Computed values

Sr₂LaFeRu₂O₉ [No. 164]; DFT-PBEsol (remark: doubtful: the cell and its end members may not have kept one structure); energy of mixing from Sr2LaFe3O9 and Sr2LaRu3O9 in the P-3m1 structure: -12.76 meV/atom
Sr3Al2As4 [C2/c], at 1 GPa; DFT-PBEsol (remark: doubtful); static dielectric constant: 17.0
Cd₂MgSe₂Te [No. 71]; DFT-r2SCAN; density of states within about 0.2 eV of the Fermi level: 0.063 states/eV per atom
Cs₂SnP₂ [No. 72]; r2SCAN+SOC; hole mass (harmonic mean over directions): 1.115 m_e
SnSiO₃ [No. 148], on the lattice of ZnSiO3; DD-r2SCANH (remark: doubtful: a control may not isolate what it is meant to, or may not be quite as described); calculated band gap: 1.52 eV
CdInGaSe₂Te₂ [No. 5], +2.4% uniaxial strain along [001]; DFT-r2SCAN; lattice constant a: 8.650 Å; lattice constant b: 11.32 Å; lattice constant c: 6.306 Å; density: 5.310 g/cm³; mean distance to the nearest neighbour: 2.552 Å; shortest distance from In to its first shell of neighbours: 2.630 Å
K4ICl7 [P1]; PET-OMAD-S (machine-learned potential); volume: 33.4 Å³/atom
RuPtNi₂Ge₂ [No. 99]; rSCAN; net magnetic moment: 0.16 μB/atom
AlB2N2P [I-4m2], -1.5% uniaxial strain along [110]; HLE16; calculated band gap: 1.80 eV
Ba4PdPt3Te4 [C2]; SevenNet-l3i5 (machine-learned potential); shear modulus (Hill average): 20.42 GPa; Young's modulus (Hill average): 55.25 GPa; highest zone-centre vibration of the computed cell: 138.6 cm⁻¹; energy of mixing from BaPdTe and BaPtTe in the I41md structure: 5.937 meV/atom; Poisson's ratio (Hill average): 0.352; longitudinal speed of sound in a polycrystal: 3.340 km/s
CsRb₃Te₄ [No. 6]; DFT-r2SCAN; mean distance from Cs to its 11 nearest neighbours: 3.905 Å; mean distance from Rb to its 11 nearest neighbours: 3.866 Å
MgHfN₂ [No. 141], +3.6% uniaxial strain along [100], other dimensions held; DFT-PBEsol; energy relative to the unstrained cell: 16.82 meV/atom; uniaxial stress, positive in tension: 12.94 GPa
Al₃P₂As [No. 44], +1.5% biaxial strain in the (100) plane; B1WC; calculated smallest direct gap: 2.233 eV
β-zirconium(IV) molybdate, -1.5% uniaxial strain along [001]; DFT-PBEsol; static dielectric constant: 13.4
Mo₃WS₁₂ [No. 75]; rVV10; formation energy: -0.47 eV/atom
TiAg₂ [No. 191]; PET-OMAD-S (machine-learned potential); highest zone-centre vibration of the computed cell: 230.3 cm⁻¹
LaH₂Br [No. 166], at 1.5 GPa; HSE06+D3; volume: 17.8 Å³/atom
Rh₂CdHg₃ [No. 65]; DFT-r2SCAN; volume: 18.0 Å³/atom
Na2ScInCl6 [R3]; AK13 (remark: doubtful); mean electron effective mass: 5.83 m_e
Ba₂AuN [No. 166]; PET-OMat-S (machine-learned potential); volume: 29.6 Å³/atom
ScInAl2N4 [C2/m]; DFT-PBEsol; mean electron effective mass: 0.57 m_e
Rh₂CoAl₄ [No. 166]; DFT-r2SCAN (remark: without LO-TO splitting); highest zone-center phonon frequency: 355 cm-1
Ba₂Ti₃O₈ [No. 12]; DFT-PBEsol (remark: doubtful); mean electron effective mass: 2.36 m_e
AcAlTe2 [P21/m]; DFT-r2SCAN; mean electronic relative permittivity: 12.58; long-wavelength refractive index (mean over directions): 3.547
SiTeS₄ [No. 10]; PET-MAD-S 1.6+D3(BJ) (machine-learned potential); shear modulus (Hill average): 22.52 GPa; Young's modulus (Hill average): 55.92 GPa; Poisson's ratio (Hill average): 0.241
Ca₂MgSe₃ [No. 164]; M08-HX; calculated band gap: 5.37 eV
Si5C3 [I-42m], +3% uniaxial strain along [001]; DFT-HSE06; calculated smallest direct gap: 1.024 eV
TiRhBi [No. 216]; vdW-DF; lowest optical phonon at the zone centre (negative if imaginary): 169.2 cm⁻¹
anti-NiAs-type niobium(III) nitride, at 10 GPa; mBEEF; calculated band gap: 0.00 eV; vs experimental value: NbN (Fm-3m) at ambient pressure: band gap = 0 eV (a metal, no gap)
IrPt₄Al₅ [No. 83]; DFT-HSE06 (remark: doubtful: it includes the strain energy of another functional's geometry); formation energy: -1.09 eV/atom
Ta5Ni2 [I4/mmm]; DFT-r2SCAN; formation energy: -0.11 eV/atom
Ca2SiSe2S2 [Cc]; DFT-r2SCAN; density: 3.191 g/cm³; mean distance to the nearest neighbour: 2.357 Å; lattice constant a: 6.930 Å; lattice constant b: 10.13 Å; lattice constant c: 9.792 Å; β of the conventional cell: 91.70 °